DFT results

formula  symmetry  system  method  remark  result  experiment
Ag2 Ba1 Te2  P3̄m1  -  mBEEF  -  directional harmonic mean hole mass ⟨1/m_h*⟩⁻¹ 0.247 m0  -
magnesium boron nitride  P4/mmm  -  MN12-SX  -  calculated E_gap 1.3 eV  -
C15 ZrCr2  Fd-3m  -  LDA  -  mean atomic volume 14 A^3/atom  volume 15.65 Å³/atom (diffraction)
As2 Be1 Cd1 Rb2  P4̄m2  -  PBEsol  -  mean atomic volume 26 A^3/atom  -
Fe1 Ti4  I4/m  (001)-plane biaxial strain: +1.6%  MACE-MPA-0 (machine-learned potential)  without LO-TO splitting  highest phonon wavenumber at q = 0 (without LO–TO splitting) 221 cm-1  -
Br2 Cl2 Mg1 Rb2  I4/mmm  -  MACE-MPA-0 (machine-learned potential)  -  C44 5.43 GPa; Poisson's ratio (Hill) 0.293; polycrystalline P-wave velocity 3.076 km s⁻¹; isotropic aggregate V_S 1.665 km s⁻¹; Debye temperature from elastic wave velocities 174.0 K  -
Cd1 Hg1 Mg1 Te3  Imm2  -  PET-MAD-S 1.6 (machine-learned potential)  without LO-TO splitting  highest phonon wavenumber at q = 0 (without LO–TO splitting) 259 cm-1  -
Au2ZnGe  Fm-3m  -  SOGGA  -  average DOS within approximately ±0.2 eV of the Fermi level 0.469 states/eV per atom; Fermi-surface average of v_F 8.323 10⁵ m/s; intraband plasma frequency ω_p (isotropic average) 7.905 eV; ⟨ρλ⟩ (orientational average) 7.434 10⁻¹⁶ Ω m²  -